Simulation summary

We ran DFT (PBEsol) on BaPbZr2O6 (#123) (remark: doubtful) and found that its harmonic average of the effective mass of holes over crystal directions is 1.601 m_e. We ran WC on Co2PtTiAl4 (#38) and found that its electronic DOS in a window of about ±0.4 eV centered on the Fermi energy is 0.674 states/eV per atom. We ran DFT (PBE) on the LiRh(11-20) surface (#187) (3.9 Å film) (remark: doubtful) and found that its electronic DOS in a window of about ±0.2 eV centered on the Fermi energy is 1.234 states/eV per atom. When the Hf2Ti2NbN5(010) surface (#44) (4.4 Å film) is calculated with DFT (PBEsol), the electronic DOS in a window of about ±0.2 eV centered on the Fermi energy is 0.543 states/eV per atom. We ran DFT (PBE) on NiFe (#10) and found that its magnetic moment is 1.63 μB per atom. In the lab, Fe0.5Ni0.5 (alloy, Fm-3m) shows a saturation moment per atom of 1.69 μB (experimental value quoted from Swartzendruber et al.). When a neutral missing Pb atom in macedonite (lead titanate) (under +2% of biaxial strain in the (001) plane, 40-atom cell, from the pure elements) is calculated with r2SCAN+rVV10, the ΔEf is 5.31 eV. We ran DFT-LDA on SnGe (Fmmm) and found that its cell volume per atom is 22.2 Å³/atom. We ran PBE+D3(BJ) on a Sb dopant on a W site in ordered W0.5Mo0.5SSe (#187) (11.1% Sb) (remark: doubtful: the moment doesn't fit the electron count, so bands are partly filled on this k-mesh) and found that its theoretical largest Eg near the Fermi energy is 0.467 eV and its theoretical energy gap between occupied and unoccupied states is 0.000 eV. As measured, W0.5Mo0.5SSe (alloy, P63/mmc) has an optical gap of 1.74 eV (nanostructure, UV-Vis absorbance). We ran AM05 on the tetragonal tungsten disilicide(101) surface (#139) (6.0 Å film) and found that its electronic DOS in a window of about ±0.2 eV centered on the Fermi energy is 0.652 states/eV per atom. When a freestanding sheet of GeCrTe3 (#148) (2 layers) is calculated with PBE+D3(BJ) (remark: doubtful: the gap is so narrow that the bands may be inverted), the effective mass of electrons is 0.67 m_e. When the (010) surface of InAl2P3 (Imm2) (5.9 Å film) is calculated with HSE06 hybrid DFT, the ionisation energy is 6.00 eV. We ran rev-vdW-DF2 on a freestanding sheet of ordered GaSe0.5S0.5 (#160) (2 layers) and found that its theoretical Eg (direct) is 1.448 eV.